crystal	symmetry	system	method	remark	result	lab value
A15 Ta₃Sn	-	-0.5% axial strain in the [111] direction	TPSS	-	mean density of states in a window of roughly ±0.2 eV centred on EF 1.196 states/eV per atom	-
Ba₆S₅Te	C2/m, #12	-	B1WC	-	calculated minimum direct band gap 2.884 eV	-
Si7C	P-4m2	-0.5% biaxial strain in the (001) plane	r²SCAN	-	V/N 17.2 Å³/atom	-
L12 MnPt₃	-	-	HSE12s	-	V/N 15.1 Å³/atom	volume = 14.83 Å³/atom (diffraction)
CoPt8	I4/mmm	at 15 GPa	PBEsol	-	calculated energy band gap 0.00 eV	-
AgCuCdSiSe₄	I4̄, #82	-	PBEsol	-	incompressibility 64 GPa	-
intermetallic Ta₆Cu₃Ag	Amm2, #38	-	PBEsol	-	mean density of states in a window of roughly ±0.2 eV centred on EF 0.586 states/eV per atom; Voigt–Reuss–Hill shear modulus 70.74 GPa; E_VRH 189.3 GPa; Poisson's ratio from the Hill-averaged bulk and shear moduli 0.338; longitudinal sound speed in the polycrystalline material 4.453 km s⁻¹; shear sound speed (polycrystalline) 2.205 km s⁻¹	-
TiAg	Pmma	-	PBEsol	-	net spin moment 0.16 μ_B/atom	-
L12 FePd₃	-	ε_biax = +4.5% in the (110) plane	r²SCAN	-	V/N 15.2 Å³/atom	-
yttrium cobalt phosphide (YCoP₂)	I4̄m2, #119	-	PET-OMat-S (machine-learned potential)	without LO-TO splitting	highest optical phonon frequency at Γ 392 cm-1	-
intermetallic NiCu	P6̄m2, #187	in the PdCu lattice	SCAN	-	net spin moment 0.36 μ_B/atom	-
barium lead molybdenum oxide (BaPbMo₂O₈)	I4̄, #82	-	PBEsol	-	ΔEf -2.22 eV per atom	-
K₂Li₄LaAcAs₄	C2/m, #12	-	HSEsol+SOC	doubtful: it includes the strain energy of another functional's geometry	ΔE_mix vs. P3̄m1 KLi₂AcAs₂ and P3̄m1 KLi₂LaAs₂ 3.053 meV/atom	-
Zn₄OTe₃	P4̄3m, #215	+3% (001) biaxial strain, out-of-plane dimension fixed	r²SCAN	-	mean density of states in a window of roughly ±0.2 eV centred on EF 0.137 states/eV per atom; strain energy per atom 16.66 meV/atom; mean biaxial stress (tension positive) 3.562 GPa	-
CsLiHfBr₄Cl₂	C2, #5	-	PBEsol	-	calculated minimum direct band gap 3.546 eV	-
Si₂N₂O	Cmc2₁, #36	-	PBEsol	-	θD^el 829.4 K	-
Mg2S3O	P21	-	r²SCAN	-	low-frequency dielectric constant 11.8	-
scandium aluminum gallium oxide (Sc₄Al₃GaO₁₂)	P1̄, #2	-	SevenNet-0 (machine-learned potential)	without LO-TO splitting	highest optical phonon frequency at Γ 686 cm-1	-
Sc3Rb2CuO6	C2/m	-	SevenNet-l3i5 (machine-learned potential)	doubtful: the cell and its end members may not have kept one structure	ΔE_mix vs. R3̄m ScCuO₂ and R3̄m ScRbO₂ 135.6 meV/atom	-
InGaSe₂I₂	Cm, #8	ε_biax = -1.5% in the (010) plane	rVV10	-	V/N 32.7 Å³/atom	-
tantalum zirconium vanadium nitride (Ta₄ZrVN₆)	P6̄, #174	in the Ta₄NbVN₆ lattice	r²SCAN	-	mean nearest-neighbour distance 2.063 Å; avg. NN distance at the Zr site (6 neighbors) 2.214 Å	-
titanium cobalt silicide (TiCoSi)	P4/nmm, #129	at a pressure of 15 GPa	r²SCAN+rVV10	-	mean density of states in a window of roughly ±0.2 eV centred on EF 0.696 states/eV per atom	-
thallium chloride (TlCl)	Cmcm, #63	-	r²SCAN	doubtful: it includes the strain energy of another functional's geometry	ΔEf -1.16 eV per atom	TlCl (Pm-3m): formation enthalpy = -204.1 kJ/mol, or -1.058 eV/atom (298 K)
aluminum platinum silicide (AlPt₂Si₂)	C2/m, #12	-	r²SCAN+SOC	-	V/N 16.0 Å³/atom	-